Computed values

compound, space group, case, functional, theoretical band gap [eV], observed
CdTlSb, -, "film with its surfaces parallel to the (010) planes, about 10 Å thick, with Hg for the outermost Tl", optPBE-vdW, 0.00, -
monoclinic NiScLaS3 (010) surface, "P2_1/m, monoclinic", 9.3 Å film, r2SCAN+rVV10, 0.00, -
monoclinic GaInBa2O5, "Cm, monoclinic", -, HSE06, 3.54, -
rhombohedral Ag2CuSn3, "R-3c, rhombohedral", -, HSE06, 0.00, -
monoclinic Hf2SSe3, "P2_1/m, monoclinic", -, rVV10, 0.57, "Hf2SSe3 (alloy, P-3m1): band gap 1.35 eV (300 K, optical absorption edge)"
orthorhombic molybdenum diphosphide (100) surface, "Cmc2_1, orthorhombic", 4.7 Å film, r2SCAN, 0.00, "bulk MoP2 (orthorhombic Cmc21): band gap 0 eV (metallic, no gap)"
orthorhombic Co2Y2Mg3 (100) surface, "Cmmm, orthorhombic", 9.3 Å film, HSE06, 0.00, -
tetragonal thorium chloride (110) surface, "I4_1/a, tetragonal", 9.1 Å film, HSE06, 5.64, -
ScLiSi2O6 pyroxene, "C2/c, monoclinic", -, HISS, 8.15, -
Ti3Zn2Ga, P4/mmm, "(101) surface, 8.1 Å film", HSE06, 0.00, -
Y4C2Te, R-3m, "(11-20) surface, 9.2 Å film", PBEsol, 0.00, -
rhombohedral GaZnNi2Sc4 (10-10) surface, "R-3m, rhombohedral", 5.3 Å film, HSEsol, 0.00, -